DFT results

With PBEsol, we obtain for In2Al2GaAs5 [C2, monoclinic] a lattice parameter along the a axis of 13.00 Å, a b of 5.836 Å, a lattice parameter c of 9.197 Å, a density ρ of 4.878 g cm⁻³, a mean nearest-neighbour distance of 2.491 Å and a conventional-cell β of 134.8 °. With PBE+D3(BJ), we obtain for AlB3N4 [Imm2, orthorhombic] (at p = 1.5 GPa) a lattice parameter along the a axis of 2.635 Å, a b of 12.21 Å, a lattice parameter c of 4.702 Å, a density ρ of 2.534 g cm⁻³, a mean nearest-neighbour distance of 1.498 Å and a shortest Al–neighbor distance in the first coordination shell of 1.659 Å. With PBE+D3(BJ), we obtain for W3MoSe8 [Pmm2] (-0.75% biaxial strain in the (010) plane) a lattice parameter along the a axis of 3.253 Å, a b of 12.79 Å, a lattice parameter c of 5.635 Å, a density ρ of 9.060 g cm⁻³, a mean nearest-neighbour distance of 2.527 Å and a shortest Se–neighbor distance in the first coordination shell of 2.523 Å. Calculations on HfVO4 [Cmmm] with PBEsol yield a lattice parameter along the a axis of 6.527 Å, a b of 6.590 Å, a lattice parameter c of 3.080 Å, a density ρ of 7.356 g cm⁻³, a mean nearest-neighbour distance of 1.951 Å and a shortest Hf–neighbor distance in the first coordination shell of 2.049 Å. As measured, Sn3N4 (Fd-3m) has a = 9.037 Å (γ, spinel) and a density of 7.42 g/cm³ (γ, spinel). With PBEsol, we obtain for spinel Sn3N4 a lattice parameter along the a axis of 9.044 Å, a density ρ of 7.401 g cm⁻³ and a mean nearest-neighbour distance of 2.123 Å. With PBE+U, we obtain for Eu12Rh6Pb [Im-3, cubic] a lattice parameter along the a axis of 10.52 Å. Calculations on WTeO6 [P4/mmm] (at 3 GPa) with PBEsol (remark: doubtful) yield a lattice parameter along the a axis of 5.402 Å, a lattice parameter c of 3.826 Å, a density ρ of 6.060 g cm⁻³, a mean nearest-neighbour distance of 1.894 Å and an average Te-site bond length (6 nearest neighbors) of 1.929 Å. Calculations on GeSiO4 [Cmmm, orthorhombic] (-0.8% [100] uniaxial strain) with PBEsol yield a lattice parameter along the a axis of 6.014 Å, a b of 6.124 Å, a lattice parameter c of 2.793 Å, a density ρ of 5.318 g cm⁻³, a mean nearest-neighbour distance of 1.802 Å and a shortest Si–neighbor distance in the first coordination shell of 1.784 Å. With PBE, we obtain for Ti4CN3 [R-3m, rhombohedral] ((0001)-plane biaxial strain: -4.5%) a lattice parameter along the a axis of 2.882 Å, a lattice parameter c of 30.43 Å, a density ρ of 5.587 g cm⁻³, a mean nearest-neighbour distance of 2.084 Å, a shortest N–neighbor distance in the first coordination shell of 2.081 Å and a first-shell N bond distance (max.) of 2.116 Å. As measured, Rb2PtS2 (Immm) has a = 3.64, b = 7.33, c = 9.87 Å (diffraction, on the paper's own axes). Calculations on Rb2PtS2 [Immm] (-1.5% biaxial strain in the (001) plane) with PBE yield a lattice parameter along the a axis of 3.633 Å, a b of 7.265 Å, a lattice parameter c of 10.10 Å, a density ρ of 5.359 g cm⁻³, a mean nearest-neighbour distance of 2.785 Å and a shortest S–neighbor distance in the first coordination shell of 2.380 Å. Experiment gives unstrained Cu4O3 (paramelaconite, I41/amd) a = 5.837, c = 9.932 Å. Experiment gives unstrained Cu4O3 (paramelaconite, tetragonal, I41/amd) a density of 6.04 g/cm³. Calculations on Cu4O3 [I4_1/amd, tetragonal] ((001)-plane biaxial strain: -3%) with PBE yield a lattice parameter along the a axis of 5.764 Å, a lattice parameter c of 10.16 Å, a density ρ of 5.945 g cm⁻³, a mean nearest-neighbour distance of 1.880 Å, a shortest Cu–neighbor distance in the first coordination shell of 1.850 Å and a first-shell Cu bond distance (max.) of 1.996 Å. With PBE, we obtain for GdFePt [Imma, orthorhombic] a lattice parameter along the a axis of 5.087 Å, a b of 5.571 Å, a lattice parameter c of 7.588 Å, a density ρ of 12.61 g cm⁻³ and a mean nearest-neighbour distance of 2.753 Å. Calculations on MgHgS2 [R3m, rhombohedral] ((0001)-plane biaxial strain: -3%) with r²SCAN yield a lattice parameter along the a axis of 3.984 Å, a lattice parameter c of 20.50 Å, a density ρ of 5.109 g cm⁻³, a mean nearest-neighbour distance of 2.457 Å, a shortest Hg–neighbor distance in the first coordination shell of 2.527 Å and a first-shell Hg bond distance (max.) of 2.541 Å. With PBEsol, we obtain for Cd3ZnSe4 [Cm, monoclinic] ((010)-plane biaxial strain: +1%) a lattice parameter along the a axis of 15.80 Å, a b of 4.171 Å, a lattice parameter c of 7.393 Å, a density ρ of 5.533 g cm⁻³, a mean nearest-neighbour distance of 2.550 Å and a shortest Cd–neighbor distance in the first coordination shell of 2.611 Å. With PBE+U, we obtain for CaFeGeO4 [Pnma, orthorhombic] a lattice parameter along the a axis of 11.44 Å, a b of 6.496 Å and a lattice parameter c of 5.114 Å. Calculations on In3GaAs4 [R3m, rhombohedral] ((0001)-plane biaxial strain: -0.8%) with r²SCAN yield a lattice parameter along the a axis of 4.210 Å, a lattice parameter c of 41.84 Å, a density ρ of 5.537 g cm⁻³, a mean nearest-neighbour distance of 2.561 Å, a shortest Ga–neighbor distance in the first coordination shell of 2.452 Å and a first-shell Ga bond distance (max.) of 2.543 Å. With r²SCAN, we obtain for Si7C6Ge [Cm, monoclinic] (at p = 2 GPa) a lattice parameter along the a axis of 11.00 Å, a b of 3.084 Å, a lattice parameter c of 9.813 Å, a density ρ of 3.431 g cm⁻³, a mean nearest-neighbour distance of 1.840 Å and a shortest Si–neighbor distance in the first coordination shell of 1.836 Å. As measured, BaSnP2O8 (C2/m) has a = 8.214, b = 5.246, c = 7.894 Å (single crystal, single-crystal X-ray diffraction, on the paper's own axes). As measured, unstrained BaSnP2O8 (C2/m) has a density of 4.369 g/cm³ (single crystal, 298 K, X-ray density, single-crystal X-ray diffraction). With PBE, we obtain for yavapaiite-type BaSnP2O8 (-1.5% [010] uniaxial strain) a lattice parameter along the a axis of 8.422 Å, a b of 5.225 Å, a lattice parameter c of 8.039 Å, a density ρ of 4.197 g cm⁻³, a mean nearest-neighbour distance of 1.691 Å and a shortest Sn–neighbor distance in the first coordination shell of 2.032 Å. As measured, unstrained BaAlGe (P-6m2) has a = 4.351, c = 5.14 Å (experimental lattice constant quoted from Evans et al.). Calculations on BaAlGe [P-6m2, hexagonal] ((0001)-plane biaxial strain: +2.25%) with PBE yield a lattice parameter along the a axis of 4.482 Å, a lattice parameter c of 5.103 Å, a density ρ of 4.431 g cm⁻³, a mean nearest-neighbour distance of 2.937 Å, a shortest Al–neighbor distance in the first coordination shell of 2.588 Å and a first-shell Al bond distance (max.) of 2.588 Å. Calculations on Mg10Al3In [Cm, monoclinic] with PBE yield a lattice parameter along the a axis of 15.53 Å, a b of 6.110 Å, a lattice parameter c of 7.268 Å, a density ρ of 2.371 g cm⁻³, a mean nearest-neighbour distance of 2.900 Å and a conventional-cell β of 117.0 °. Calculations on Ba2Co2Al [C2, monoclinic] with PBE yield a lattice parameter along the a axis of 10.31 Å, a b of 6.269 Å, a lattice parameter c of 9.340 Å and a conventional-cell β of 122.7 °. When Th2BiN2 (I4/mmm) at ambient pressure is measured, a = 4.075, c = 13.62 Å (diffraction). When Th2BiN2 ((Na0.25Bi0.75)2O2Cl type, I4/mmm) at ambient pressure is measured, the density is 10.3 g/cm³ (X-ray density). Calculations on Th2BiN2 [I4/mmm, tetragonal] (at p = 1 GPa) with r²SCAN yield a lattice parameter along the a axis of 4.058 Å, a lattice parameter c of 14.04 Å, a density ρ of 10.07 g cm⁻³, a mean nearest-neighbour distance of 2.609 Å, a shortest Bi–neighbor distance in the first coordination shell of 3.715 Å and a first-shell Bi bond distance (max.) of 4.058 Å. When unstrained SnSe2 (hexagonal layered, P-3m1) is measured, a = 3.81, c = 6.133 Å (powder X-ray diffraction). When unstrained SnSe2 (trigonal, P-3m1) is measured, the density is 6.01 g/cm³. With PBE+D3(BJ), we obtain for CdI2-type SnSe2 ((0001)-plane biaxial strain: -2%) a lattice parameter along the a axis of 3.758 Å, a lattice parameter c of 6.123 Å, a density ρ of 6.135 g cm⁻³, a mean nearest-neighbour distance of 2.706 Å, a shortest Sn–neighbor distance in the first coordination shell of 2.706 Å and a first-shell Sn bond distance (max.) of 2.706 Å. Calculations on KLaTi2O6 [Pmm2] with PBEsol yield a lattice parameter along the a axis of 3.890 Å, a b of 7.813 Å, a lattice parameter c of 3.890 Å, a density ρ of 5.194 g cm⁻³ and a mean nearest-neighbour distance of 2.090 Å. Calculations on HfTi3O8 [C222, orthorhombic] with PBEsol yield a lattice parameter along the a axis of 5.397 Å, a b of 9.840 Å, a lattice parameter c of 5.403 Å, a density ρ of 5.209 g cm⁻³ and a mean nearest-neighbour distance of 1.937 Å. With PBE, we obtain for GaAl6PAs6 [Imm2, orthorhombic] a lattice parameter along the a axis of 4.035 Å, a b of 4.035 Å, a lattice parameter c of 39.84 Å, a density ρ of 3.646 g cm⁻³, a mean nearest-neighbour distance of 2.464 Å and a shortest Al–neighbor distance in the first coordination shell of 2.416 Å. Experimentally, YAlO3 (perovskite, Pnma) at ambient pressure has a density of 5.35 g/cm³ (from unit-cell volume). With PBEsol, we obtain for cubic perovskite YAlO3 (at p = 10 GPa) a lattice parameter along the a axis of 3.620 Å, a density ρ of 5.737 g cm⁻³, a mean nearest-neighbour distance of 1.960 Å, a shortest O–neighbor distance in the first coordination shell of 1.810 Å, a first-shell O bond distance (max.) of 1.810 Å and a relative change in volume ΔV/V0 of -4.157 %. With r²SCAN, we obtain for PbSi5Ge6 [P3m1, trigonal] (-1.5% [0001] uniaxial strain) a lattice parameter along the a axis of 3.983 Å, a lattice parameter c of 19.65 Å, a density ρ of 4.817 g cm⁻³, a mean nearest-neighbour distance of 2.412 Å, a shortest Si–neighbor distance in the first coordination shell of 2.364 Å and a first-shell Si bond distance (max.) of 2.423 Å. With PBEsol, we obtain for Cu6TaNbTe8 [P-42m, tetragonal] ((110)-plane biaxial strain: -1.6%) a lattice parameter along the a axis of 5.843 Å, a lattice parameter c of 11.53 Å, a density ρ of 7.072 g cm⁻³, a mean nearest-neighbour distance of 2.571 Å, a shortest Nb–neighbor distance in the first coordination shell of 2.643 Å and a first-shell Nb bond distance (max.) of 2.922 Å. Calculations on BiTaSe4 [Cmmm] with PBE yield a lattice parameter along the a axis of 9.359 Å, a b of 9.531 Å, a lattice parameter c of 3.877 Å, a density ρ of 6.777 g cm⁻³, a mean nearest-neighbour distance of 2.629 Å and a minimum Bi–neighbor distance d_min of 2.865 Å. With PBE, we obtain for Sn5S2SeTe2 [I4mm] (at 4.5 GPa) a lattice parameter along the a axis of 4.225 Å, a lattice parameter c of 30.07 Å, a density ρ of 6.136 g cm⁻³, a mean nearest-neighbour distance of 2.826 Å, a shortest Te–neighbor distance in the first coordination shell of 2.969 Å and a first-shell Te bond distance (max.) of 3.200 Å. With r²SCAN, we obtain for Sc4Mn7Al [P-3m1, trigonal] (-3% [11-20] uniaxial strain) a lattice parameter along the a axis of 4.878 Å, a lattice parameter c of 8.325 Å, a density ρ of 5.861 g cm⁻³, a mean nearest-neighbour distance of 2.513 Å, a shortest Mn–neighbor distance in the first coordination shell of 2.288 Å and a first-shell Mn bond distance (max.) of 3.052 Å.